DFT results

According to DFT (PBEsol), Li$_8$S$_3$O (space group #221) (+1.5% equibiaxial strain in (001)) has a theoretical E$_g$ of 2.84 eV.
At the DFT (r2SCAN) level, MnCoNiSi (space group F-43m) shows a theoretical E$_g$ of 0.00 eV.
According to DFT (PBE), ZnMgO$_2$ (space group #156) (+2% biaxial (0001) strain at constant perpendicular cell length) has a theoretical E$_g$ of 1.63 eV. Experiment gives ZnMgO2 (alloy, P63mc) a band gap of 4.5 eV (film).
According to vdW-DF-cx, Zr$_2$SnBaO$_6$ (space group #123) (in the unit cell of PbSnZr$_2$O$_6$) has a theoretical E$_g$ of 3.14 eV.
According to PBE0, Cu2S (space group P43212) (+0.5% uniaxial strain along [110]) has a theoretical E$_g$ of 2.41 eV. In experiments on unstrained Cu2S (chalcocite, orthorhombic), the band gap is 1.2 eV (direct).
At the GW (G₀W₀@PBEsol) level, rocksalt strontium selenide shows a theoretical E$_g$ of 3.48 eV. Experiment gives it a band gap of 3.81 eV (NaCl type, single crystal, 2 K, indirect, X conduction band to Γ valence band).
According to HSE06@PBE, Ga$_2$BiLuO$_6$ (space group #123) has a theoretical E$_g$ of 3.57 eV.
At the DFT-LDA level, TiSn3O6 (space group P4/mmm) shows a theoretical E$_g$ of 1.15 eV.
According to HSE06@PBE, WSSe (space group #160) has a theoretical E$_g$ of 1.27 eV. In experiments on WSSe (R3m), the optical gap is 1.84 eV (film, 1 layer, photoluminescence band centre).
At the DFT (PBEsol) level, Sn$_8$AuPd (space group #21) (+0.75% equibiaxial strain in (001)) shows a theoretical E$_g$ of 0.00 eV.
At the HSE06@PBE level, SnZrBa$_2$O$_6$ (space group #123) (external pressure of 3 GPa) shows a theoretical E$_g$ of 4.88 eV. Measurements on BaZr0.5Sn0.5O3 (alloy, Pm-3m) at ambient pressure find a band gap of 4.2 eV (UV-vis diffuse reflectance at room temperature).
According to HSE06@PBE, cubic strontium zirconate (space group #221) has a theoretical E$_g$ of 5.17 eV.
According to DFT (PBE), SiO$_2$ (silica) (space group #15) (-0.8% equibiaxial strain in (010)) has a theoretical E$_g$ of 5.60 eV. When unstrained SiO2 (hexagonal, P3121) is measured, the band gap is 8.9 eV (direct).
At the DFT (PBE) level, LiRhCuBi (space group F-43m) (on the lattice of LiRhPdBi) shows a theoretical E$_g$ of 0.00 eV.
According to DFT (PBE), LaYAl2O6 (space group P4/mmm) (at 5 GPa) has a theoretical E$_g$ of 3.18 eV.
According to DFT (PBE), SnMn$_6$GeC$_2$ (space group #123) (+3% [001] uniaxial strain, lateral dimensions fixed) has a theoretical E$_g$ of 0.00 eV.